Calculated properties

crystal, symmetry, method, remark, calculated VBM–CBM gap [eV], observed
Mo2Si2O7, P-31m, r2SCAN+U, -, 4.17, -
yttrium oxide fluoride, P2/c, HSE06, -, 6.66, YOF (R-3m): band gap = 7.2 eV (powder)
Na2LiSi3, C2/c, HSE06, -, 1.29, -
Mg2Al2O5, P-3m1, r²SCAN, -, 2.92, -
chalcopyrite silver indium ditelluride, -, HSE06, -, 1.00, band gap = 1.0 eV (bulk)
DyMnO3, P63cm, r2SCAN+U, 4f levels left out, 1.31, -
Ca4NdO5, C2/m, r²SCAN, 4f levels left out, 0.00, -
TlSbSeS, P-1, HSE06, -, 1.23, -
Mn5Ti3Ge2O20, P2/m, r2SCAN+U, -, 1.35, -
BaSrY2Al2Ti2O12, Cm, DD-RSH-CAM with spin-orbit coupling, -, 4.87, -
Bi3(TeO6)(BO3), P63, HSE06, -, 4.12, -
Cs4PbSi3, P-43n, HSE06, -, 1.97, -
Mg2Sn(CN2)N2, P-3m1, HSE06, -, 3.95, -
SmHgMo2O8, P-1, r2SCAN+rVV10, 4f levels left out, 2.74, -
Ca2AgO3, P-1, HSE06, -, 1.24, -
trifluorosulfonium tetrafluoroborate, Pnma, HSE06, -, 7.32, -